Simulation summary

K2S3 (Cmc21) (+2.4% uniaxial strain along [100], other dimensions held) was studied in HSE12, where its theoretical energy band gap equals 2.8 eV.
Ba₂TlNbO₆ (barium thallium niobium oxide) (Fm3̄m, no. 225) was studied in r²SCANh, where its theoretical lowest direct bandgap equals 3.845 eV.
Within PET-OMat-S+D3(BJ) (machine-learned potential), β-MoSi2 (P6222) (-0.8% biaxial strain in the (10-10) plane) is found to have a mean atomic volume of 13 Å³/atom. As measured, unstrained MoSi2 (I4/mmm) has a volume of 13.42 Å³/atom (diffraction).
Within HSE06, NaNbWO₆ (sodium niobium tungsten oxide) (P4̄2₁m, no. 113) is found to have an absorption edge at α = 10 μm⁻¹ of 4.627 eV, an optical reflectance for 589 nm light of 13.32 %, a refractive index at 589 nm of 2.149, an extinction coefficient at 589 nm of 0.000, a refractive index at 193 nm of 2.267 and an extinction coefficient at 193 nm of 1.346.
Within rev-vdW-DF2, VTe₂ (vanadium ditelluride) (P6₃mc, no. 186) (+2.25% biaxial strain in the (0001) plane) is found to have a magnetization M of 0.3 μ_B/atom.
Mg₃YTe₄ (magnesium yttrium telluride) (Cmmm, no. 65) (+3% biaxial strain in the (001) plane, other dimensions held) was studied in PET-MAD-S 1.6 (machine-learned potential), where its energy relative to the unstrained structure equals 16.88 meV/atom and its mean in-plane stress σ_∥ (positive = tensile) equals 3.040 GPa.
Within HISS, CoNi₄Cu₃ intermetallic (P2/m, no. 10) (+1% biaxial strain in the (001) plane) is found to have a theoretical energy band gap of 0.0 eV.
Within PBEsol, ZrAuSn (Pnma) (on the lattice of ZrCuSn) is found to have a D(E) averaged from about 0.4 eV below to about 0.4 eV above E_F of 0.406 states/eV per atom.